Al₂Zn₃S₆ (space group R3) / HSE06 hybrid DFT / calculated band gap: 3.77 eV
chalcopyrite silver gallium diselenide / HSE06 hybrid DFT / calculated band gap: 1.44 eV [lab value: band gap = 1.76 eV (single crystal, 295 K, optical absorption edge)]
silver bichromate (space group P1̄) / HSE06 hybrid DFT / calculated band gap: 2.45 eV
TiPb₂O₄ (space group Pnma) / HSE06 hybrid DFT / calculated band gap: 3.50 eV
SnZrTe₄ (space group P2/m) / HSE06 hybrid DFT / calculated band gap: 0.00 eV
Al₂Se₂S (space group Cc) / r2SCAN meta-GGA / calculated band gap: 3.24 eV
Hg₈Mg₇CaO₁₆ (space group C2/m) / B3LYP / calculated band gap: 3.79 eV
SnGaInTe (space group Cc) / HSE06 hybrid DFT / calculated band gap: 0.46 eV
Mg₂SrF₆ (space group P3̄1m) / HSE06 hybrid DFT / calculated band gap: 9.38 eV
Mg₁₆TeSe₈S₇ (space group I4̄2m) / r2SCANh / calculated band gap: 3.68 eV
Ba2MnB6O12 (space group R-3) / r2SCAN meta-GGA / calculated band gap: 3.50 eV
BeZnGe₂N₄ (space group I4̄) / G0W0 with spin-orbit coupling / calculated band gap: 4.13 eV
Ga₂Sr₃O₆ (space group P2₁) / HSE06 hybrid DFT / calculated band gap: 4.71 eV
TiScTlO₄ (space group P4/nmm) / HSE06 hybrid DFT / calculated band gap: 2.99 eV
RhB26N27 (space group Cm) / r2SCAN+rVV10 / calculated band gap: 2.12 eV
SnMgF₄ (space group C2) / evGW0 / calculated band gap: 6.39 eV
AlAgPd₂ (space group P4/mmm) / r2SCAN meta-GGA / calculated band gap: 0.00 eV
AlCuOSe (space group P2₁/c) / HSE06 hybrid DFT / calculated band gap: 2.17 eV
AuSiP (space group R3m) / HSE06 hybrid DFT / calculated band gap: 1.38 eV
GaHfGe (space group Cmcm) / r2SCAN meta-GGA / calculated band gap: 0.00 eV
BeMgS₂ (space group I4̄2d) / HSE06 hybrid DFT / calculated band gap: 4.16 eV
TaS₅ (space group P2₁/m) / r2SCAN meta-GGA / calculated band gap: 0.00 eV
Sc₃SbTe₂ (space group R3̄m) / HSE06 with spin-orbit coupling / calculated band gap: 0.00 eV
EuSbO₄ (space group P2₁/c) / r2SCAN+rVV10 / calculated band gap: 0.56 eV
ZnSr₂TeO₆ (space group C2/m) / HSE06 hybrid DFT / calculated band gap: 3.60 eV [lab value: band gap = 4.14 eV (powder, 298 K, diffuse reflectance)]
Ti30Ta6C30O (space group P2/m), no spin / r2SCAN meta-GGA / calculated band gap: 0.00 eV
K2MgHfO4 (space group P2/m) / G0W0 with spin-orbit coupling / calculated band gap: 6.32 eV
Ag18ZnN6Se5O18 (space group P1) / HSE06 hybrid DFT / calculated band gap: 0.44 eV
MoSmO₄Cl (space group C2/m) / HSE06 hybrid DFT (remark: 4f levels left out) / calculated band gap: 3.90 eV
YInTe3 (space group Ama2) / r2SCAN+rVV10 / calculated band gap: 1.06 eV
La-123 (space group Pmmm) / r2SCAN+rVV10 / calculated band gap: 0.00 eV
stannite Cu2ZnGeS4 (space group I-42m) / HSE06 hybrid DFT / calculated band gap: 1.68 eV [lab value: band gap = 2.25 eV (stannite, 300 K, direct)]